Computed values

Task: estimate the DFT-PBE result for K<sub>3</sub>TaO<sub>8</sub> (space group I-42m, No. 121) (remark: doubtful: it includes the strain energy of another functional's geometry).
Answer: E<sub>form</sub> -1.4 eV per atom

Task: estimate the rev-vdW-DF2 result for NbWS4 (space group Cm) (-4.5% uniaxial strain along [010], other dimensions held).
Answer: N(E) within ~0.2 eV of E<sub>F</sub> 0.524 states/eV per atom, strain energy 28.04 meV/atom and uniaxial stress (tension positive) -11.09 GPa

Q: What does SevenNet-0 (machine-learned potential) give for Mg4Zn3O7 (space group R-3m)?
A: The bulk modulus K is 152 GPa.

Q: What does DFT-PBEsol give for CsCl-type osmium monosilicide (+4.5% shear strain between [110] and [001]) (remark: without LO-TO splitting)?
A: The highest Γ-point phonon frequency is 304 cm-1.

Q: What does SevenNet-l3i5 (machine-learned potential) give for Co2Cu3Al3 (space group P-6m2) (remark: without LO-TO splitting)?
A: The highest Γ-point phonon frequency is 371 cm-1.

Task: estimate the DFT-PBE result for InAl<sub>5</sub>N<sub>3</sub>P<sub>3</sub> (space group P3m1, No. 156).
Answer: length of lattice vector a 3.520 Å, c lattice constant 17.93 Å, ρ<sub>calc</sub> 3.319 g/cm3 and average nearest-neighbor distance 2.093 Å

Task: estimate the DFT-PBE result for Co<sub>3</sub>NiSi<sub>8</sub> (space group R-3m, No. 166) (at 20 GPa).
Answer: length of lattice vector a 3.679 Å, c lattice constant 36.11 Å, ρ<sub>calc</sub> 5.416 g/cm3, average nearest-neighbor distance 2.235 Å, smallest first-neighbour distance of silicon 2.214 Å and longest Si–neighbour distance in the first coordination sphere 2.611 Å

Q: What does r2SCAN+D3(BJ) give for mercury(I) bromide (space group I4/mmm, No. 139) (remark: without LO-TO splitting)?
A: The highest Γ-point phonon frequency is 210 cm-1.
When it is measured, the highest zone-centre phonon is 221 cm⁻¹ (tetragonal, Raman spectroscopy).

Q: What does DFT-PBEsol give for BaHfO<sub>2</sub>S (space group P4/mmm, No. 123) (on the lattice of PbHfO2S)?
A: The m<sub>e</sub>* is 0.38 m0.

Task: estimate the DFT-PBEsol result for GeSi<sub>6</sub>C (space group Pm, No. 6) (+2.4% uniaxial strain along [010], other dimensions held).
Answer: average nearest-neighbor distance 2.159 Å, smallest first-neighbour distance of carbon 1.937 Å and longest C–neighbour distance in the first coordination sphere 2.108 Å

Task: estimate the PET-OMat-S (machine-learned potential) result for TaNbC<sub>2</sub> (space group P4/mmm, No. 123).
Answer: single-crystal elastic constant C44 130.4 GPa, ν<sub>H</sub> 0.266, longitudinal acoustic velocity (polycrystalline average) 6.922 km/s, transverse elastic wave velocity in the polycrystal 3.910 km/s and Debye temperature from elastic constants 576.6 K

Task: estimate the DFT (LDA) result for an ultrathin sheet of Ge<sub>2</sub>S<sub>3</sub>Se (remark: doubtful: it includes the strain energy of another functional's geometry).
Answer: E<sub>form</sub> -0.3 eV per atom

Task: estimate the GW (G₀W₀@PBE) result for GaAlAsSb (space group R3m).
Answer: calculated minimum direct energy gap 0.942 eV

Task: estimate the DFT-r2SCAN result for W<sub>2</sub>Mo (space group Fmmm, No. 69).
Answer: length of lattice vector a 3.166 Å, cell length b 4.475 Å, c lattice constant 13.45 Å, ρ<sub>calc</sub> 16.16 g/cm3, average nearest-neighbor distance 2.741 Å and smallest first-neighbour distance of tungsten 2.741 Å

Q: What does SCAN give for Al<sub>3</sub>PBiSb (space group P3m1, No. 156)?
A: The single-crystal elastic constant C44 is 28.91 GPa, the ν<sub>H</sub> is 0.266, the longitudinal acoustic velocity (polycrystalline average) is 4.777 km/s, the transverse elastic wave velocity in the polycrystal is 2.697 km/s and the Debye temperature from elastic constants is 297.7 K.

Q: What does DFT (LDA) give for SnGe (space group P6<sub>3</sub>mc, No. 186) (+2.4% biaxial strain in the (11-20) plane, other dimensions held)?
A: The frequency of the lowest Γ-point optical mode (negative values denote imaginary frequencies) is 39.78 cm-1.

Q: What does PBE+D3(BJ) give for Ga<sub>8</sub>Se<sub>5</sub>S<sub>3</sub> (space group Cm, No. 8) (-3.6% biaxial strain in the (100) plane)?
A: The strain energy is 25.34 meV/atom and the mean biaxial stress (tension positive) is -4.930 GPa.

Q: What does vdW-DF-C09 give for CuZn<sub>2</sub>O<sub>3</sub> (space group Cm, No. 8) (remark: doubtful)?
A: The volume is 12 A^3/atom.

Task: estimate the SevenNet-l3i5 (machine-learned potential) result for Zr<sub>2</sub>Ta<sub>2</sub>WRe (space group C2/m, No. 12) (remark: without LO-TO splitting).
Answer: highest Γ-point phonon frequency 223 cm-1

Q: What does DFT-PBE give for ScTaMo2 (space group P2/m) (remark: without LO-TO splitting)?
A: The highest Γ-point phonon frequency is 265 cm-1.

Task: estimate the DFT-PBE result for scheelite-type calcium selenate (on the lattice of CaMoO4) (remark: without LO-TO splitting).
Answer: highest Γ-point phonon frequency 788 cm-1

Q: What does MACE-MPA-0 (machine-learned potential) give for In<sub>2</sub>NAs (space group P3m1, No. 156)?
A: The volume is 22 A^3/atom.

Q: What does DFT-PBE give for cadmium(II) fluoride (space group P4<sub>2</sub>/mnm, No. 136)?
A: The ρ<sub>calc</sub> is 5.170 g/cm3, the average nearest-neighbor distance is 2.260 Å, the length of lattice vector a is 5.208 Å, the c lattice constant is 3.562 Å and the mean Cd-site bond distance (CN = 6) is 2.273 Å.
In the lab, CdF2 (Fm-3m) shows a density of 6.382 g/cm³ (293 K).

Q: What does PET-OMAD-S (machine-learned potential) give for PbSi<sub>2</sub>Ge<sub>3</sub> (space group C222, No. 21) (+1.5% biaxial strain in the (010) plane)?
A: The strain energy is 2.802 meV/atom and the mean biaxial stress (tension positive) is 1.192 GPa.

Task: estimate the DFT (LDA) result for Ca<sub>2</sub>TiGeN<sub>4</sub> (space group I-4, No. 82) (-3% biaxial strain in the (001) plane).
Answer: calculated bandgap energy 2.7 eV

Q: What does GFN1-xTB (tight binding) give for SiGe<sub>5</sub>C<sub>2</sub> (space group P3m1, No. 156)?
A: The volume is 18 A^3/atom.

Q: What does DFT-PBEsol give for ruthenium oxide (space group I4<sub>1</sub>/amd, No. 141)?
A: The volume is 12 A^3/atom.
As measured, RuO2 (P42/mnm) has a volume of 10.46 Å³/atom (diffraction).

Task: estimate the HSE03 result for VSn<sub>2</sub>S<sub>6</sub> (space group P-3m1, No. 164).
Answer: highest spin magnetic moment among all atomic sites 1.107 μ_B

Task: estimate the DFT-PBEsol result for GeSn<sub>8</sub>C (space group Imm2, No. 44).
Answer: E<sub>form</sub> 0.4 eV per atom

Q: What does DFT-PBEsol give for SrO (space group P63/mmc) (started as P63/mmc)?
A: The length of lattice vector a is 3.522 Å, the c lattice constant is 6.157 Å, the ρ<sub>calc</sub> is 5.204 g/cm3, the average nearest-neighbor distance is 2.550 Å and the minimum nearest-neighbour distance for Sr is 2.550 Å.
Experiment gives SrO (Fm-3m) a density of 5.02 g/cm³.

Q: What does DFT-PBEsol give for AgAu2Sn (space group F-43m)?
A: The E<sub>form</sub> is 0.0 eV per atom.

Q: What does r2SCAN+D4 give for Cd<sub>3</sub>SeTe<sub>2</sub> (space group C2, No. 5)?
A: The calculated minimum direct energy gap is 0.697 eV.